Calculated properties

[DFT (r2SCAN)] Mg5ZnS3Se3 (space group R3, #146): calculated lowest direct bandgap = 3.168 eV
[evGW@r2SCAN] CdAlAsSe (space group R3m, #160): calculated lowest direct bandgap = 2.363 eV
[hybrid DFT (HSE06)] indium(III) nitride, +1.5% [1-100] uniaxial strain: calculated lowest direct bandgap = 0.647 eV; vs experiment: unstrained InN (wurtzite, P63mc): band gap 0.7 eV (298 K, approximate)
[revPBE0] ScAsS3 (space group R3c, #161): calculated lowest direct bandgap = 3.372 eV
[HISS] SrSi2-type barium silicide, (111) biaxial strain, ε = +2%: calculated lowest direct bandgap = 0.515 eV, strain-induced change in total energy = 8.754 meV per atom, average in-plane stress (tensile positive) = 2.687 GPa; vs experiment: BaSi2 (Pnma): smallest direct gap 1.39 eV (film, 500 nm, 295 K, direct absorption edge from photocurrent spectrum)
[HISS] ZnHg4Te5 (space group R3m, #160): calculated lowest direct bandgap = 0.548 eV
[DFT (PBEsol)] AlBN2 (space group Pmc2_1, #26): calculated lowest direct bandgap = 4.541 eV
[TASK] Li4BaSb2 (space group R-3m, #166): calculated lowest direct bandgap = 2.333 eV